First-principles data

Formula, Symmetry, Case, Theory, Remark, Result, observed
PbHfS3, "R3c, #161", -, DFT (r2SCAN), -, hole mass (harmonic mean over directions) 0.683 m_e, -
KInI3, R-3, -, DFT (r2SCAN), -, bulk modulus 13 GPa, -
TiNiSi4, F222, -, MACE-MPA-0 (machine-learned potential), -, volume 13.0 Å³/atom, -
Tl2CdSiS4, "I-42m, #121", on the lattice of Tl2CdGeS4, TM, -, mean electron mass 0.42 m_e, -
Mg, "I4/mmm, #139", -, DFT-PBEsol, -, volume 22.5 Å³/atom, Mg (P63/mmc): volume 23.79 Å³/atom (diffraction)
TiPd3Au2, "Cmmm, #65", -, BEEF-vdW, -, energy of formation -0.40 eV/atom, -
BaCo2Si, "P6_3/mmc, #194", -1.2% biaxial strain in the (0001) plane, DFT (LDA), doubtful, volume 18.4 Å³/atom, -
CuIrAl10, "Pmmm, #47", -, DFT (r2SCAN), -, lattice constant a 2.843 Å; lattice constant b 5.583 Å; lattice constant c 11.41 Å; density 4.819 g/cm³; mean distance to the nearest neighbour 2.689 Å; shortest distance from Cu to its first shell of neighbours 2.587 Å, -
CoSn4, "P4/nbm, #125", +1% biaxial strain in the (001) plane, PET-MAD-S 1.6 (machine-learned potential), -, "energy relative to the unstrained cell 2.428 meV/atom; mean in-plane stress, positive in tension 1.570 GPa", -
Cr2PdTe6, P-31m, -, OFR2, -, density of states within about 0.2 eV of the Fermi level 0.401 states/eV per atom; spin polarisation near the Fermi level 28.85 %; largest spin moment on one atom 2.863 μB, -
In2Te2ClBr, "Cm, #8", -, MS-PBEl, doubtful: it includes the strain energy of another functional's geometry, energy of formation -0.60 eV/atom, -
Mn3Ni5, Cmmm, +2% uniaxial strain along [010], DFT-PBEsol, -, net moment 1.64 μB/atom, -
ZrHf2Se4Te2, "P3m1, #156", -, r2SCAN+rVV10, -, calculated band gap 0.00 eV, -
MgHg4Se2Te3, "I-4m2, #119", -, SG4, -, elastic constant C11 66.35 GPa; elastic constant C12 26.38 GPa; elastic constant C13 38.10 GPa; elastic constant C33 51.70 GPa; Poisson's ratio (Hill average) 0.370; longitudinal speed of sound in a polycrystal 2.900 km/s, -
C16H8N2, "P-1, #2", at 2 GPa, r2SCAN+D4, -, volume 9.1 Å³/atom, "C16H8N2 (P-1) at ambient pressure: volume 10.40 Å³/atom (293 K, diffraction)"
BaSrZrTiO6, "F-43m, #216", -, PET-OMAD-S (machine-learned potential), -, volume 13.2 Å³/atom, -
TaNbO5, "Pm, #6", +1.6% biaxial strain in the (001) plane, DFT (r2SCAN), -, "mean in-plane stress, positive in tension 7.525 GPa", -
PtNi2CuCo4, P4mm, -, DFT (r2SCAN), -, density of states within about 0.2 eV of the Fermi level 0.676 states/eV per atom; spin polarisation near the Fermi level -57.93 %; largest spin moment on one atom 2.033 μB, -
15R-SiC, R3m, -1.6% uniaxial strain along [1-100], mBJ, -, hole mass (harmonic mean over directions) 0.684 m_e, "unstrained SiC (4H, P63mc): hole mass 1 m_e (density-of-states)"
In5Ga3As8, C2/m, on the lattice of In5Ga3Sb8, DFT (LDA), -, density of states within about 0.4 eV of the Fermi level 0.484 states/eV per atom, -
MgScAg2, "P4/mmm, #123", -, PET-OMat-S (machine-learned potential), without LO-TO splitting, top optical phonon 216 cm-1, -
YCl3, "Pmmn, #59", -, HSE06+BSE, -, binding energy of the lowest direct exciton 1.223 eV; energy of the lowest bright exciton 4.252 eV; onset of strong absorption (10 per μm) 4.129 eV; reflectance at 589 nm 9.798 %; refractive index at 589 nm 1.911, -
In4Al2NAs5, "P3m1, #156", at 1.5 GPa, TASK, doubtful: so small a gap may close between the k-points, calculated band gap 0.05 eV, -
antifluorite Mg2Ge, Fm-3m, -, DFT-PBEsol, without LO-TO splitting, top optical phonon 254 cm-1, -
CaPdPO6, "P312, #149", -1.2% biaxial strain in the (0001) plane, DFT-PBEsol, -, volume 11.2 Å³/atom, -
Zn3HgCd6S2Te8, "P1, #1", -, DFT-PBEsol, -, energy of formation -0.39 eV/atom, -
TiCl2, "Fmm2, #42", -, DD-RSH-CAM, -, calculated band gap 1.25 eV, -
RbNaGeF6, P312, -, hybrid DFT (HSE06), -, energy of formation -2.85 eV/atom, -
PtPd2Se6, "C2/m, #12", -, optB88-vdW, -, density of states within about 0.2 eV of the Fermi level 0.340 states/eV per atom, -
AgKMnTe2, "I-4m2, #119", -, DFT-PBEsol, -, hole mass (harmonic mean over directions) 0.534 m_e; largest spin moment on one atom 3.974 μB, -
BaAl2GeO6, "R-3, #148", -, DFT-PBEsol, -, elastic constant C33 210.3 GPa; elastic constant C44 23.97 GPa; Poisson's ratio (Hill average) 0.289, -
Cs2K2HfS4, C222, -, PET-MAD-S 1.6 (machine-learned potential), -, lowest optical phonon at the zone centre (negative if imaginary) -26.60 cm⁻¹, -